We ran r2SCAN on CrRbSe2 in R3m, no. 160 and found that its electron mass (in the ab plane) is 0.43 m_e and its electron mass (along c) is 0.88 m_e.
We ran r2SCAN+rVV10 on silver sulphide (Ag2S) in P4/nmm, no. 129 and found that its electron mass (in the ab plane) is 0.14 m_e and its electron mass (along c) is 0.81 m_e. As measured, Ag2S (P21/c) has an electron mass of 0.45 m_e. As measured, Ag2S (β) has an electron mass of 0.23 m_e.
When C16H6O8Zn2 in C2/c, no. 15 is calculated with r2SCAN+rVV10, the electron mass (along b) is 3.2 m_e and the electron mass (at 13° from c) is 23 m_e.
When BiY2Rb3Se6 in C2/m, no. 12 is calculated with r2SCAN+rVV10, the electron mass (at 10° from the normal to the ab plane) is 0.63 m_e, the electron mass (along b) is 0.81 m_e and the electron mass (at 10° from a) is 0.92 m_e.
We ran r2SCAN+U on PbInCrF6 in P-31c and found that its electron mass (in the ab plane) is 1.7 m_e and its electron mass (along c) is 0.95 m_e.
When BaLiBO3 in P21/c, no. 14 is calculated with r2SCAN, the electron mass (at 4° from the normal to the ab plane) is 0.63 m_e, the electron mass (at 4° from a) is 1.0 m_e and the electron mass (along b) is 1.3 m_e.
We ran r2SCAN+rVV10 on ordered Ca3SbAs0.5P0.5 in P21/c, no. 14 and found that its electron mass (along b) is 0.75 m_e, its electron mass (along a) is 0.83 m_e and its electron mass (normal to the ab plane) is 1.3 m_e.
When GdRbSe4 in P4/nbm, no. 125 is calculated with r2SCAN+rVV10, the electron mass (in the ab plane) is 0.38 m_e and the electron mass (along c) is 3.7 m_e.